PBE+D3(BJ) predicts that SnO2 (P3221) has an average volume per atom of 16.4 Å3/atom. In the lab, SnO2 (P42/mnm) shows a volume of 11.97 Å³/atom (diffraction).

r2SCAN meta-GGA gives pyrochlore La2Ti2O7 (Fd-3m) (+2% biaxial strain in the (001) plane) an average volume per atom of 13.2 Å3/atom. In experiments on unstrained La2Ti2O7 (P21), the volume is 12.65 Å³/atom (diffraction).

MACE-MPA-0 (machine-learned potential) predicts that tetragonal ZrNb2H4 (#88) has an average volume per atom of 9.8 Å3/atom.

DFT (PBEsol) predicts that orthorhombic KBiTi2O6 (#38) (at 8 GPa) has an average volume per atom of 11.5 Å3/atom.